Calculated properties

At the HSE06 hybrid DFT level, perovskite LiEuH3 shows a magnetization M of 1.40 μB per atom. According to r2SCAN meta-GGA, Tl3Sb4O12 (R-3) has a density of 6.94 g/cm3, a cohesive energy of the solid of 4.02 eV atom⁻¹ and a N(EF) of 0.195 per eV per atom. According to HSE06 hybrid DFT, the rubidium protactinium fluoride RbPaF6 (Cmme) has a computed electronic band gap of 6.47 eV. At the r2SCAN meta-GGA level, BiSnSbO6 (P312) shows a density of 7.34 g/cm3, an energy relative to competing phases of 30 meV per atom and a cohesive energy of the solid of 4.40 eV atom⁻¹. When VO (Fm-3m) is measured, the volume is 8.74 Å³/atom (diffraction). At the r²SCAN+U level, VO (C2/m) shows an average volume per atom of 10.0 Å³/atom. At the r2SCAN meta-GGA level, the iron fluoride FeF4 (I4/mmm) shows a maximum local magnetic moment of 2.98 μB, a μ0M of 0.00 T and an energy by which FM order is favored over the best competing order of -57.6 meV per magnetic atom. At the HSE06 hybrid DFT level, HfNBr (P4/nmm) shows a computed minimum direct band gap of 3.71 eV. According to r²SCAN+U, MgFe3O2(PO4)2 (P21/c) has a max. AM spin splitting of 0.13 eV, an average altermagnetic (AM) splitting of opposite-spin bands of 0.018 eV and an energy of the lowest non-altermagnetic order relative to the lowest altermagnetic order of 1.7 meV per magnetic atom. According to r2SCAN meta-GGA, the Ta-Co-Os-Be compound Ta2Co3OsBe2 (Pn-3m) has an average volume per atom of 12.5 Å³/atom. At the r²SCAN+U level, the aluminum vanadium molybdenum oxide Al2V3Mo7O18 (P1) shows a density of 5.90 g/cm3 and an energy relative to competing phases of 40 meV per atom. At the r2SCAN meta-GGA level, the lithium rhodium germanide Li4Rh3Ge (Pmn21) shows a density of 6.42 g/cm3, a cohesive energy of the solid of 3.60 eV atom⁻¹ and a N(EF) of 0.521 per eV per atom. According to r2SCAN meta-GGA, BaLaMgRuO6 (Pc) has a ΔEf of -2.65 eV atom⁻¹. At the r2SCAN meta-GGA level, the radium platinum iodide RaPtI6 (R-3) shows an ε∞ (r2SCAN) of 8.26. At the DFT (PBEsol) level, LiAl(CN2)2 (C2/m) shows a density of 2.43 g/cm3. According to DFT (PBEsol), the lanthanum silver arsenide LaAgAs2 (P4/nmm) has a ΔEf of -0.84 eV atom⁻¹. At the a study of an altermagnet's splitting in HSE06 (with r²SCAN+U's k-mesh correction) level, the lithium iron chloride LiFeCl4 (Fdd2) (remark: from a coarse k-mesh) shows an average altermagnetic spin splitting (HSE06) of 0.039 eV. According to r²SCAN with independent particles and HSE06's gap, at long wavelengths, Hf(AsO4)Cl (P4/nmm) (gap: HSE06, wavelength: 589, thickness: 500) has an independent-particle refractive index in the long-wavelength limit of 1.78 and a zero-frequency birefringence at the independent-particle level of 0.039. According to HSE06 hybrid DFT, the barium magnesium silicide BaMgSi (P63/mmc) has a computed minimum direct band gap of 0.43 eV. At the DFT (PBE) level, the silver neodymium sulfide AgNdS2 (P21/c) shows a density of 5.92 g/cm3 and an energy relative to competing phases of 5 meV per atom. At the spin-polarised G₀W₀@HSE06 (with PBE+U's spin-orbit coupling added) level, the sodium vanadium fluoride NaVF3 (R3c) (start: HSE06) shows a HSE06+G0W0 band gap with spin-orbit coupling of 5.79 eV, a conduction band edge spin splitting (HSE06+G0W0 with SOC) of 0.00 eV and an E(lowest empty d) − E_CBM (G₀W₀/HSE06 + SOC) of 2.43 eV. At the r2SCAN meta-GGA level, the nickel beryllium boride NiBe5B (P4/mmm) shows an average volume per atom of 8.1 Å³/atom. According to r²SCAN+rVV10, RbVO2F (Pmm2) has a magnetization M of 0.00 μB per atom. At the HSE06 hybrid DFT level, NbHS2 (P63/mmc) shows a computed electronic band gap of 2.39 eV. According to r2SCAN meta-GGA, the thallium palladium fluoride TlPdF6 (P42/m) has a bulk modulus of 91 GPa.